{"compound": "NbOF", "space_group": "No. 47", "method": "r²SCAN", "volume [Å³/atom]": 18}
{"compound": "CoC4", "space_group": "No. 69", "method": "r2SCAN+rVV10", "volume [Å³/atom]": 8}
{"compound": "BiScO2", "space_group": "No. 148", "method": "r2SCAN+rVV10", "volume [Å³/atom]": 18}
{"compound": "zinc(II) oxide", "system": "no spin", "method": "r2SCAN+rVV10", "volume [Å³/atom]": 12, "expt.": "ZnO (P63mc): volume = 11.90 Å³/atom (293 K, diffraction)"}
{"compound": "CuBiSb2", "space_group": "No. 147", "method": "r2SCAN+rVV10", "volume [Å³/atom]": 27}
{"compound": "LaV2Cu2", "space_group": "R-3m", "method": "r²SCAN", "volume [Å³/atom]": 18}
{"compound": "PtHg", "space_group": "P6/mmm", "method": "r²SCAN", "volume [Å³/atom]": 21, "expt.": "PtHg (P4/mmm): volume = 16.88 Å³/atom (diffraction)"}
{"compound": "AgAsSe3", "space_group": "No. 61", "method": "r2SCAN+rVV10", "volume [Å³/atom]": 25}